When the (001) facet of ThV2Si2 (space group I4/mmm) is calculated with r2SCAN, the surface energy per unit area is 2.04 J m-2.

We ran r2SCAN on wülfingite (zinc hydroxide) and found that its atomic volume is 10.5 Å3/atom. Measurements on Zn(OH)2 (P212121) find a volume of 10.66 Å³/atom (120 K, diffraction).

We ran r2SCAN on Ta4N5 (space group I4/m) and found that its formation energy per atom is -1.27 eV/atom.

We ran r2SCAN+rVV10 on the (001) facet of TlPb2Se6 (space group I4/mcm) (a different cut) and found that its surface energy per unit area is 0.37 J m-2.

When 10 µm of 4H-BN, doped to 5e16 cm⁻³ is calculated with PBEsol, the formation energy relative to the binaries is 6.9 meV atom⁻¹.

When ScZrF7 (space group P1) is calculated with r2SCAN, the atomic volume is 13.2 Å3/atom.

When gahnite (zinc aluminate) is calculated with r2SCAN, the hydrogenic donor ionization energy ED is 88.84 meV, the orbit radius of a donor electron in the hydrogenic model is 9.4 Å and the effective static dielectric constant seen by a point charge is 8.6.

When the 4H polytype of SiC containing 10^19.6 Al atoms/cm³ and 10^17.2 Sn atoms/cm³ as dopants after growth at 1950 °C in a 10^−1 bar hydrogen ambient with anion share 0.5 is calculated with VASP (PBEsol with hybrid band edges) (remark: hydrogen from H2 or its compound with the anion, whichever gives it the lower chemical potential), the log10 of the free hole concentration p in cm⁻³ is 17.04, the acceptor energy level is 0.354 eV and the chemical-potential supersaturation is 0.253 eV.